NbY$_{2}$C$_{2}$ [C2/c]
functional: r²SCAN
unscreened Drude plasma energy: 2.44 eV
minimum principal-axis bare plasma energy ħω_p,min: 2.20 eV
lowest plasmon frequency: 15.30 eV
total solar absorptance of an opaque surface: 56 %
T$_{vis}$ of a 10 nm film: 46 %
width of the hyperbolic region: 0.00 eV

Al$_{5}$CuPtLa [Imm2]
functional: r²SCAN
unscreened Drude plasma energy: 4.45 eV
minimum principal-axis bare plasma energy ħω_p,min: 4.09 eV
lowest plasmon frequency: 14.64 eV
total solar absorptance of an opaque surface: 40 %
T$_{vis}$ of a 10 nm film: 15 %
width of the hyperbolic region: 0.00 eV

Ca2Rh4GeP3 [P-4m2]
functional: r²SCAN
unscreened Drude plasma energy: 3.79 eV
minimum principal-axis bare plasma energy ħω_p,min: 2.28 eV
lowest plasmon frequency: 18.56 eV
plasmonic FOM (−Re ε/Im ε) at 633 nm: 0.44
total solar absorptance of an opaque surface: 41 %
T$_{vis}$ of a 10 nm film: 37 %

Cu$_{4}$RbP$_{2}$ [R$\bar{3}$m]
functional: r²SCAN
unscreened Drude plasma energy: 3.99 eV
minimum principal-axis bare plasma energy ħω_p,min: 0.22 eV
lowest plasmon frequency: 1.43 eV
spectral width of the transmission window above the plasmon: 0.00 eV
total solar absorptance of an opaque surface: 57 %
T$_{vis}$ of a 10 nm film: 40 %

Al$_{8}$Ir$_{2}$Ti [Immm]
functional: r²SCAN
unscreened Drude plasma energy: 3.34 eV
minimum principal-axis bare plasma energy ħω_p,min: 2.15 eV
lowest plasmon frequency: 18.69 eV
total solar absorptance of an opaque surface: 49 %
T$_{vis}$ of a 10 nm film: 25 %
width of the hyperbolic region: 0.17 eV

Mg$_{3}$CaGe$_{2}$ [C2/m]
functional: r²SCAN
unscreened Drude plasma energy: 2.04 eV
minimum principal-axis bare plasma energy ħω_p,min: 1.61 eV
lowest plasmon frequency: 12.97 eV
total solar absorptance of an opaque surface: 48 %
T$_{vis}$ of a 10 nm film: 16 %
width of the hyperbolic region: 0.00 eV

AgZn14Ga [Amm2]
functional: r²SCAN
unscreened Drude plasma energy: 7.87 eV
minimum principal-axis bare plasma energy ħω_p,min: 7.24 eV
lowest plasmon frequency: 12.01 eV
plasmonic FOM (−Re ε/Im ε) at 633 nm: 0.65
total solar absorptance of an opaque surface: 21 %
T$_{vis}$ of a 10 nm film: 8 %

In$_{4}$Pt$_{4}$Ba$_{3}$ [Immm]
functional: r²SCAN
unscreened Drude plasma energy: 3.30 eV
minimum principal-axis bare plasma energy ħω_p,min: 2.71 eV
lowest plasmon frequency: 11.68 eV
total solar absorptance of an opaque surface: 48 %
T$_{vis}$ of a 10 nm film: 32 %
width of the hyperbolic region: 0.00 eV

CsCl-type NiSi
functional: r²SCAN
unscreened Drude plasma energy: 5.89 eV
lowest plasmon frequency: 21.98 eV
plasmonic FOM (−Re ε/Im ε) at 633 nm: 0.77
total solar absorptance of an opaque surface: 34 %
T$_{vis}$ of a 10 nm film: 26 %
mean imaginary part of the interband dielectric function from 800 to 2500 nm: 42
measured: NiSi (Pnma): plasma energy = 3.8 eV (Drude fit to optical constants)

NiZr$_{3}$Y$_{3}$Te$_{2}$ [P$\bar{6}$2m]
functional: r²SCAN
unscreened Drude plasma energy: 2.47 eV
minimum principal-axis bare plasma energy ħω_p,min: 1.68 eV
lowest plasmon frequency: 16.10 eV
total solar absorptance of an opaque surface: 51 %
T$_{vis}$ of a 10 nm film: 33 %
width of the hyperbolic region: 0.00 eV

ZnRu$_{2}$Sc$_{4}$ [R$\bar{3}$m]
functional: r²SCAN
unscreened Drude plasma energy: 3.69 eV
minimum principal-axis bare plasma energy ħω_p,min: 3.33 eV
lowest plasmon frequency: 12.84 eV
plasmonic FOM (−Re ε/Im ε) at 633 nm: 0.06
total solar absorptance of an opaque surface: 44 %
T$_{vis}$ of a 10 nm film: 23 %

PdCd [P4/mmm]
functional: r²SCAN
unscreened Drude plasma energy: 7.18 eV
minimum principal-axis bare plasma energy ħω_p,min: 6.33 eV
plasmonic FOM (−Re ε/Im ε) at 633 nm: 0.63
total solar absorptance of an opaque surface: 32 %
T$_{vis}$ of a 10 nm film: 39 %
width of the hyperbolic region: 0.00 eV